Computed values

Compound, Space group, Case, experimental value, Functional, Remark, Result
HfGe3Si2N8, R3m, -, -, DFT-PBEsol, -, atomic volume 10.0 Å^3/atom
Al2SeS, P2/m, -, -, revTPSS, -, orientationally averaged effective hole mass (harmonic average) 1.027 m₀
HfO2, P42/nmc, -, "HfO2 (P21/c): shear modulus 109.2 GPa (powder, sonic resonance at room temperature), Young's modulus 283.6 GPa (powder, sonic resonance at room temperature)", DFT-PBEsol, -, Hill shear modulus 77.95 GPa; Young's modulus E in the Hill approximation 207.8 GPa; elastic stiffness coefficient c11 402.3 GPa; elastic stiffness coefficient c12 244.9 GPa; elastic stiffness coefficient c13 70.80 GPa
L12 SnPd3, -, "biaxial ε_∥ = -0.75%, (111) plane", unstrained SnPd3 (Pm-3m): volume 15.71 Å³/atom (diffraction), DFT-PBEsol, -, atomic volume 15.6 Å^3/atom
CuLaN, P42/mmc, -, -, DFT-PBEsol, -, elastic stiffness coefficient c33 158.8 GPa; elastic stiffness coefficient c44 50.07 GPa; ħω_p (directional average) 4.349 eV; unscreened plasma energy in the basal plane 4.574 eV; c-axis Drude plasma frequency 3.862 eV; ρ × λ (directional average) 11.19 10⁻¹⁶ Ω m²
Pd2AuZn3, P4/mmm, "+1.5% biaxial strain in the (001) plane, other dimensions held", -, optB86b-vdW, -, density of states within about 0.2 eV of the Fermi energy 0.317 states/eV per atom; strain energy 5.491 meV atom⁻¹; average in-plane stress (σ_xx + σ_yy)/2 (tensile > 0) 4.062 GPa
AgZnAsO4, Cmcm, -, -, DFT-PBEsol, doubtful, ε(0) 24.3
ZnSrC2O6, R-3, "ε_biax = +1.5% in the (10-10) plane, all other strains zero", -, DFT-HSE06, -, calculated E_gap 5.93 eV
ZnMg3O4, P4/mmm, under uniaxial strain of -3% in the [100] direction, -, DFT (LDA), -, atomic volume 9.0 Å^3/atom
CuPSe, Pnma, -, -, PET-MAD-S 1.6 (machine-learned potential), -, "Hill shear modulus 31.70 GPa; Young's modulus E in the Hill approximation 82.99 GPa; Poisson's ratio from the Hill-averaged bulk and shear moduli 0.309; speed of sound (longitudinal, polycrystalline) 4.809 km s⁻¹; isotropic aggregate V_S 2.528 km s⁻¹; Θ_D (elastic) 313.4 K"
Al5IrTi2, C222, -, -, DFT-r2SCAN, -, enthalpy of formation -0.53 eV/atom
ZnAuZrMg, F-43m, with the lattice vectors of MgZrAuAg, -, DFT-r2SCAN, -, nearest-neighbor distance averaged over all atoms 2.899 Å; avg. NN distance at the Zn site (8 neighbors) 2.899 Å